Formula, Space group, System, Theory, Remark, Result, measured
BaBeSi2O6, P1, -, DFT-r2SCAN, -, V/N 12 Å³/atom, -
Co3MnO4, I-42m, -, r2SCAN+U, -, V/N 12 Å³/atom, -
HfIr3, P63/mmc, -, DFT-r2SCAN, -, B_0 298 GPa, "HfIr3 (Pm-3m): bulk modulus 279 GPa (powder, high-pressure X-ray diffraction)"
YBiO2I2, P4mm, "gap: HSE06, wavelength: 775, thickness: 500", "an independent-particle absorption spectrum (r2SCAN, shifted to HSE06's gap)", -, computed energy of the absorption threshold above the fundamental gap 0.49 eV; difference in optical absorption threshold between polarizations 0.15 eV; α at λ = 775 nm 0.00 per μm; maximum theoretical power conversion efficiency (PCE) of a solar absorber layer 500 nm thick 2.6 %; refractive index at 775 nm 2.46; Δn at 775 nm 0.181, -
CsLuTiO4, P4/nmm, -, DFT-HSE06, -, V/N 16 Å³/atom, -
MnCoAs, F-43m, -, DFT-r2SCAN, -, V/N 14 Å³/atom, -
AlGe2As3, R3m, -, DFT-r2SCAN, -, theoretical density 4.82 g/cc; signed distance to the hull of all other phases (positive above) 97 meV per atom; atomisation energy per atom 3.48 eV/atom; electronic density of states at the Fermi level N(E_F) 0.06 per eV per atom, -
KIr4ZnP4, I-4m2, -, DFT-r2SCAN, -, theoretical density 8.89 g/cc; signed distance to the hull of all other phases (positive above) 138 meV per atom; atomisation energy per atom 4.96 eV/atom; electronic density of states at the Fermi level N(E_F) 0.34 per eV per atom, -
TiOI, Pmmn, "gap: HSE06, wavelength: 589, thickness: 500", "r2SCAN+U+rVV10 with independent particles and HSE06's gap, where absorption reaches 1 per μm", "by direct transitions alone, 0.78 eV above the indirect gap", photon energy at α = 1 × 10⁴ cm⁻¹ 2.52 eV, -
BaBe(OH)4, I4cm, compare: mixture, DFT-PBE, -, DFT-PBE atomic volume 10.27 Å³/atom; PBE formation energy -1.729 eV/atom, -
KGeCl5, P4/m, -, DFT-HSE06, -, computed direct band gap 2.86 eV, -
RbK2PdF5, P4/mbm, -, DFT-r2SCAN, -, V/N 18 Å³/atom, -